Simulation summary

r²SCAN predicts that AlGaN2 in P4/mmm (+1% uniaxial strain along [110]) has a lowest optical phonon at the zone centre (negative if imaginary) of 219.3 cm⁻¹ and a mean electronic relative permittivity of 5.926. Measurements on Al0.5Ga0.5N (alloy, P63mc) find an electronic permittivity of 4.4 (film, in the basal plane, infrared ellipsometry).

PBE+D3(BJ) gives hexagonal tungsten(IV) sulfide (WS$_2$) in No. 194 (-2% biaxial strain in the (0001) plane) a lowest optical phonon at the zone centre (negative if imaginary) of 30.69 cm⁻¹, a mean electronic relative permittivity of 11.52 and a long-wavelength refractive index (mean over directions) of 3.394. Experiment gives unstrained WS2 (3R, R3m) an electronic permittivity of 6.8 (along c, 77 K, derived from reflectance at 0.83 um, liquid-nitrogen temperature). Experiment gives unstrained WS2 (P63/mmc) a refractive index of 3.75 (at 1550 nm, in the basal plane, spectroscopic ellipsometry).

r²SCAN gives trigonal InBNSb in No. 156 (+2.4% biaxial strain in the (0001) plane) a lowest optical phonon at the zone centre (negative if imaginary) of 63.15 cm⁻¹.

PET-MAD-S 1.6 (machine-learned potential) predicts that tetragonal Pb$_2$Hf$_3$Ca$_3$C$_2$ in No. 115 has a lowest optical phonon at the zone centre (negative if imaginary) of -111.3 cm⁻¹.

r²SCAN predicts that PtSe in P42/mmc has a lowest optical phonon at the zone centre (negative if imaginary) of 92.84 cm⁻¹.

EAM (force field) predicts that tetragonal PtW in No. 123 (-4.5% uniaxial strain along [110]) has a lowest optical phonon at the zone centre (negative if imaginary) of 72.46 cm⁻¹.

PET-OMat-S (machine-learned potential) gives tetragonal TiHfS$_4$ in No. 119 a lowest optical phonon at the zone centre (negative if imaginary) of -146.1 cm⁻¹.

PET-OMat-S (machine-learned potential) predicts that tetragonal Sc$_2$NiO$_4$ in No. 139 has a lowest optical phonon at the zone centre (negative if imaginary) of -203.9 cm⁻¹.

PET-OMat-S (machine-learned potential) gives Cu3FeSi4 in R3 a lowest optical phonon at the zone centre (negative if imaginary) of 87.49 cm⁻¹.

r²SCAN+D3(BJ) gives orthorhombic Mg$_4$CdSSe$_4$ in No. 44 a lowest optical phonon at the zone centre (negative if imaginary) of 44.36 cm⁻¹, a mean electronic relative permittivity of 4.476 and a long-wavelength refractive index (mean over directions) of 2.116.

GGA-PBEsol gives tetragonal PdCoFe$_2$ in No. 123 a lowest optical phonon at the zone centre (negative if imaginary) of 148.3 cm⁻¹.

GGA-PBE gives rhombohedral GaInAsSb in No. 160 (+2.4% biaxial strain in the (0001) plane) a lowest optical phonon at the zone centre (negative if imaginary) of 40.99 cm⁻¹.

PET-MAD-S 1.6 (machine-learned potential) predicts that tetragonal W$_2$CdBaO$_8$ in No. 82 has a lowest optical phonon at the zone centre (negative if imaginary) of 55.09 cm⁻¹.

SevenNet-l3i5 (machine-learned potential) predicts that rhombohedral SnPbBi$_2$O$_6$ in No. 148 has a lowest optical phonon at the zone centre (negative if imaginary) of 56.60 cm⁻¹.

DFT-LDA predicts that a two-dimensional crystal of molybdenum(IV) selenide (MoSe$_2$) has a lowest optical phonon at the zone centre (negative if imaginary) of 170.2 cm⁻¹.

GGA-PBE predicts that cubic TaYCaBaO$_6$ in No. 216 has a lowest optical phonon at the zone centre (negative if imaginary) of -189.3 cm⁻¹ and a mean electronic relative permittivity of 4.551.